Computed values

Sc<sub>2</sub>CBr<sub>2</sub> (P-3m1) by r2SCAN+rVV10 -> volume 19.9 Å³/atom
copper dialuminide (CuAl<sub>2</sub>) (Pnma) by r2SCAN -> volume 14.6 Å³/atom [observed: CuAl2 (I4/mcm): volume 14.96 Å³/atom (diffraction)]
Ta3Mo5 (P2/m) by r2SCAN -> volume 16.4 Å³/atom
Na<sub>2</sub>KH<sub>3</sub> (P-3m1) by r2SCAN -> volume 16.5 Å³/atom
CaLiCsCl<sub>4</sub> (P2<sub>1</sub>/m) by r2SCAN+rVV10 -> volume 27.2 Å³/atom
Ca<sub>5</sub>Si<sub>2</sub>As<sub>2</sub> (Cmce) by r2SCAN+rVV10 -> volume 25.6 Å³/atom
PuAcBa<sub>2</sub>O<sub>6</sub> (P2<sub>1</sub>/c) by r2SCAN+U -> volume 18.0 Å³/atom
Al<sub>5</sub>Zn<sub>2</sub>Sr (Immm) by r2SCAN -> volume 19.1 Å³/atom